Al7Cu3Co2Ru2 (P4mm, No. 99)
functional: AM05
average DOS within approximately ±0.4 eV of the Fermi level: 0.411 states/eV per atom
largest local spin magnetic moment μ_spin: 0.001 μ_B

Al2RhRu (Pm, No. 6)
functional: rSCAN
average DOS within approximately ±0.4 eV of the Fermi level: 0.309 states/eV per atom

NbAlLiP3 (Ama2, No. 40), at the lattice parameters of LiAlVP3
functional: GGA-PBEsol
remark: doubtful: the average over energy may be far from the value at the Fermi level itself, and can even change the other way
average DOS within approximately ±0.4 eV of the Fermi level: 0.329 states/eV per atom

Fe6NbGe6 (P6/mmm, No. 191)
functional: GGA-PBEsol
average DOS within approximately ±0.4 eV of the Fermi level: 0.919 states/eV per atom
spin polarization near EF: -25.08 %
largest local spin magnetic moment μ_spin: 1.909 μ_B
measured: ordered moment = 2.05 μB (for Fe, 2 K, powder neutron diffraction)

WMoAsP (Pmm2), +4.5% uniaxial strain along [010], other dimensions held
functional: GGA-PBE
average DOS within approximately ±0.4 eV of the Fermi level: 0.546 states/eV per atom
E_strained − E_unstrained: 36.38 meV atom⁻¹
σ_uniaxial (tensile > 0): 16.01 GPa

In3B3P5As (P3m1), -2% uniaxial strain along [0001]
functional: GGA-PBE
average DOS within approximately ±0.4 eV of the Fermi level: 0.111 states/eV per atom
E_strained − E_unstrained: 5.320 meV atom⁻¹
σ_uniaxial (tensile > 0): -4.536 GPa

Mo4ZrRuN6 (P3m1, No. 156), +2% [1-100] uniaxial strain
functional: GGA-PBE
average DOS within approximately ±0.4 eV of the Fermi level: 0.553 states/eV per atom
E_strained − E_unstrained: 4.008 meV atom⁻¹
σ_uniaxial (tensile > 0): 6.381 GPa

LaRu4P12 (Im-3), +0.5% uniaxial strain along [001]
functional: r2SCAN+D3(BJ)-ATM
average DOS within approximately ±0.4 eV of the Fermi level: 0.201 states/eV per atom
E_strained − E_unstrained: 0.341 meV atom⁻¹
σ_uniaxial (tensile > 0): 1.370 GPa